{"formula": "WNiO4", "sg": "#13", "xc": "B1WC", "largest on-site spin moment [Bohr magnetons]": 1.686, "measured": "ordered moment = 2.25 μB (single crystal, for Ni, single-crystal neutron diffraction)"}
{"formula": "Co2CdMg2O5", "sg": "#1", "xc": "r²SCAN", "largest on-site spin moment [Bohr magnetons]": 2.640}
{"formula": "NbFeSr2O6", "sg": "#12", "xc": "r²SCAN", "remark": "not the ground state", "largest on-site spin moment [Bohr magnetons]": 4.068}
{"formula": "wurtzite MnTe", "xc": "LAK", "remark": "not the ground state", "largest on-site spin moment [Bohr magnetons]": 4.449, "measured": "MnTe (NiAs type, P63/mmc): ordered moment = 5 μB (for Mn)"}
{"formula": "MnAg2BaO4", "sg": "#23", "xc": "MS1", "largest on-site spin moment [Bohr magnetons]": 2.600}
{"formula": "Na3Mn2BiO6", "sg": "C2/m", "case": "at 5 GPa", "xc": "r²SCAN", "largest on-site spin moment [Bohr magnetons]": 3.643}
{"formula": "Mg2Cr2O7", "sg": "C2/m", "case": "spins 120° spiral", "xc": "BLYP+U", "largest on-site spin moment [Bohr magnetons]": 1.405, "relative energy (ferromagnetic start = 0) [meV per Cr atom]": 2.315}
{"formula": "Sc5MnPd4", "sg": "P4/mmm", "case": "spins alternating (110) planes", "xc": "PBEsol", "remark": "doubtful", "largest on-site spin moment [Bohr magnetons]": 0.772, "ΔE vs. FM start [meV per Mn atom]": 79.07}
{"formula": "MnTiF6", "sg": "Fm-3m", "case": "-1% biaxial strain in the (111) plane", "xc": "PBEsol", "largest on-site spin moment [Bohr magnetons]": 4.515, "magnetocrystalline anisotropy energy (MAE, easy axis positive) [meV atom⁻¹]": 0.000, "magnetocrystalline anisotropy energy density (positive for an easy axis) [MJ/m³]": 0.002, "strain energy [meV atom⁻¹]": 0.858, "half-trace of the in-plane stress tensor (compression negative) [GPa]": -0.712}
{"formula": "Pd5Ni", "sg": "P-62m", "xc": "HSE06", "largest on-site spin moment [Bohr magnetons]": 1.270}
{"formula": "CrAgRb2I6", "sg": "#164", "xc": "MS1", "largest on-site spin moment [Bohr magnetons]": 3.078}
{"formula": "V2WS2Se4", "sg": "#156", "case": "ferromagnetic", "xc": "r2SCAN+D3(BJ)", "largest on-site spin moment [Bohr magnetons]": 1.095}
{"formula": "Na2AlNiO4", "sg": "P2/m", "case": "at 6 GPa", "xc": "PBEsol", "remark": "not the ground state", "largest on-site spin moment [Bohr magnetons]": 0.756}
{"formula": "InPd6V", "sg": "#123", "xc": "HSE06", "largest on-site spin moment [Bohr magnetons]": 1.476}
{"formula": "MnCsBr3", "sg": "#194", "xc": "r²SCAN", "remark": "not the ground state", "largest on-site spin moment [Bohr magnetons]": 4.599, "orbital moment of the most magnetic element [Bohr magnetons]": 0.013, "measured": "ordered moment = 3.3 μB (for Mn, extrapolated to 0 K, by neutron scattering)"}
{"formula": "K2NiF4-type NiLa2O4", "case": "+3% uniaxial strain parallel to [001]", "xc": "HSE06", "remark": "not the ground state", "largest on-site spin moment [Bohr magnetons]": 1.719, "measured": "unstrained NiLa2O4 (phase not stated): ordered moment = 1.68 μB (for Ni, neutron diffraction)"}
{"formula": "VMoW2Te8", "sg": "#156", "case": "+1.5% biaxial strain parallel to (0001)", "xc": "MS0", "largest on-site spin moment [Bohr magnetons]": 1.190}
{"formula": "ZnMn2TiO6", "sg": "R3", "case": "+1.5% biaxial strain in the (0001) plane", "xc": "rMS-RPBEl", "largest on-site spin moment [Bohr magnetons]": 4.411}
{"formula": "CuCoRhF6", "sg": "P312", "case": "spins parallel", "xc": "TM", "largest on-site spin moment [Bohr magnetons]": 2.691}
{"formula": "FeF4", "sg": "I-42m", "xc": "rVV10", "largest on-site spin moment [Bohr magnetons]": 2.922}
{"formula": "V2LaO6", "sg": "#12", "xc": "PBEsol", "largest on-site spin moment [Bohr magnetons]": 0.354}
{"formula": "AuNi2Gd3", "sg": "#62", "xc": "PBE+U", "largest on-site spin moment [Bohr magnetons]": 6.990}
{"formula": "MnCr2TaO8", "sg": "#8", "xc": "HSE03", "largest on-site spin moment [Bohr magnetons]": 2.737}
{"formula": "CsK2Cr3Te6", "sg": "C2/m", "case": "spins ferromagnetic", "xc": "mBJ", "largest on-site spin moment [Bohr magnetons]": 2.965}
{"formula": "AuCrSe4", "sg": "#10", "case": "all spins aligned parallel", "xc": "PBEsol", "largest on-site spin moment [Bohr magnetons]": 2.775, "DOS within ~0.4 eV of EF [states/eV per atom]": 0.265, "spin polarization near the Fermi level [%]": -20.59}
{"formula": "GaFeO3", "sg": "#194", "xc": "r²SCAN", "largest on-site spin moment [Bohr magnetons]": 4.169, "median optical excitation energy [eV]": 5.253, "measured": "GaFeO3 (Pna21): ordered moment = 3.9 μB (for Fe, Fe1 site)"}
{"formula": "FeScBa2O6", "sg": "#123", "case": "ordered P4/mmm structure with 67% unlike-atom pairs", "xc": "TASK", "largest on-site spin moment [Bohr magnetons]": 3.101}
{"formula": "ZnNiO2", "sg": "R3m", "case": "spins up-up-down-down", "xc": "rev-vdW-DF2+U", "largest on-site spin moment [Bohr magnetons]": 1.572, "ΔE with respect to the FM-start solution [meV per Ni atom]": 72.24}
{"formula": "molysite (FeCl3)", "sg": "R-3", "xc": "r²SCAN", "remark": "not the ground state", "largest on-site spin moment [Bohr magnetons]": 3.990, "measured": "ordered moment = 4.3 μB (for Fe, 4.2 K)"}
{"formula": "V2ScO6", "sg": "#12", "xc": "BEEF-vdW", "largest on-site spin moment [Bohr magnetons]": 0.506}
{"formula": "MnCsSb", "sg": "#129", "case": "fixed RbMnSb cell", "xc": "PBEsol", "largest on-site spin moment [Bohr magnetons]": 3.732, "magnetocrystalline anisotropy energy (MAE, easy axis positive) [meV atom⁻¹]": 0.148, "magnetocrystalline anisotropy energy density (positive for an easy axis) [MJ/m³]": 0.796, "orbital moment of the most magnetic element [Bohr magnetons]": 0.045, "measured": "unstrained MnCsSb (P4/nmm): ordered moment = 4.31 μB (for Mn, at 10 K, by neutron diffraction)"}
{"formula": "NiRh2Cs2S4", "sg": "#69", "xc": "HSE06", "largest on-site spin moment [Bohr magnetons]": 0.763}